First-principles data

[DFT-r2SCAN] hexagonal calcium dysprosium oxide (Ca4DyO5) in #194 (remark: 4f moments left out): largest atomic moment = 0.22 μB, magnetisation = 0.00 T, lead of parallel spins over the best other order = -25 meV per magnetic atom
[r2SCAN+U] tetragonal nickel tantalum oxide (NiTa2O6) in #136: largest atomic moment = 1.71 μB, magnetisation = 0.00 T, lead of parallel spins over the best other order = -4 meV per magnetic atom [experiment: ordered moment 1.93 μB (tri-rutile, for Ni, 2 K, neutron powder diffraction)]
[r2SCAN+U+rVV10] RbFeSiO4 in P21: largest atomic moment = 3.81 μB, magnetisation = 0.00 T, lead of parallel spins over the best other order = -7 meV per magnetic atom
[r2SCAN+U] trigonal MnAlAsO6 in #149: largest atomic moment = 2.52 μB, magnetisation = 0.00 T, lead of parallel spins over the best other order = -8 meV per magnetic atom
[r2SCAN+U] cubic chromium oxide (Cr5O12) in #198: largest atomic moment = 2.28 μB, magnetisation = 0.00 T, lead of parallel spins over the best other order = -12 meV per magnetic atom
[DFT-r2SCAN] tetragonal Ge2IrO6 in #136 (remark: the magnetic order is undecided): largest atomic moment = 0.46 μB, magnetisation = 0.00 T, lead of parallel spins over the best other order = -1 meV per magnetic atom
[r2SCAN+U] monoclinic nickel iron fluoride (Ni2FeF6) in #14: largest atomic moment = 3.45 μB, magnetisation = 0.00 T, lead of parallel spins over the best other order = -20 meV per magnetic atom
[r2SCAN+U] Ni11O18 in C2/m: largest atomic moment = 1.65 μB, magnetisation = 0.00 T, lead of parallel spins over the best other order = -83 meV per magnetic atom
[DFT-r2SCAN] rhombohedral intermetallic Co4PtGa5 in #166: largest atomic moment = 2.20 μB, magnetisation = 0.14 T, size of the spin polarisation at Fermi level = 20 %, lead of parallel spins over the best other order = -9 meV per magnetic atom
[r2SCAN+U] tetragonal silver copper oxide (Ag2CuO4) in #88: largest atomic moment = 0.59 μB, magnetisation = 0.00 T, lead of parallel spins over the best other order = -2 meV per magnetic atom
[DFT-r2SCAN] CoNi3Be5 in P-31m (remark: the magnetic order is undecided): largest atomic moment = 0.37 μB, magnetisation = 0.00 T, size of the spin polarisation at Fermi level = 0.00 %, lead of parallel spins over the best other order = -2 meV per magnetic atom
[r2SCAN+rVV10] monoclinic RbK2CoV2O8 in #12 (remark: the magnetic order is undecided): largest atomic moment = 2.93 μB, magnetisation = 0.23 T, lead of parallel spins over the best other order = 1 meV per magnetic atom
[r2SCAN+U] orthorhombic zinc nickel oxide (Zn2Ni11O13) in #71: largest atomic moment = 1.67 μB, magnetisation = 0.00 T, lead of parallel spins over the best other order = -95 meV per magnetic atom
[DFT-r2SCAN] tetragonal bismuth tantalum niobium oxide (Bi4Ta6Nb13O13) in #99 (remark: the magnetic order is undecided): largest atomic moment = 0.43 μB, magnetisation = 0.02 T, size of the spin polarisation at Fermi level = 4 %, lead of parallel spins over the best other order = 0.0 meV per magnetic atom
[r2SCAN+U] tetragonal magnesium nickel oxide (MgNi2O4) in #141: largest atomic moment = 0.98 μB, magnetisation = 0.33 T, lead of parallel spins over the best other order = 4 meV per magnetic atom
[DFT-r2SCAN] cubic intermetallic Mn2CoPd in #225: largest atomic moment = 3.70 μB, magnetisation = 2.01 T, size of the spin polarisation at Fermi level = 2 %, lead of parallel spins over the best other order = 87 meV per magnetic atom